Simulation summary

Formula & Space group & System & Method & Mean atomic volume [Å³ per atom] & measured \\
\hline
Al & - & - & PBEsol+D3 & 15.9 & volume = 16.41 Å³/atom (diffraction) \\
Sc$_3$HfZr$_2$Ni$_6$ & C2/m & +1% (001) biaxial strain & HSE & 16.1 & - \\
Cd$_2$SnGeAs$_4$ & I$\bar{4}$ & - & LDA & 25.9 & - \\
PdAu$_3$ & I4/mmm & - & SCAN & 16.4 & - \\
TiW$_3$ & Immm & - & r²SCAN & 15.8 & - \\
TiNbWAl & I$\bar{4}$m2 & - & HSE & 16.3 & - \\
Sr2NiAuP2 & P-6m2 & - & PET-OMat-S (machine-learned potential) & 22.0 & - \\
RbYTe2 & R3m & - & SCAN & 37.6 & - \\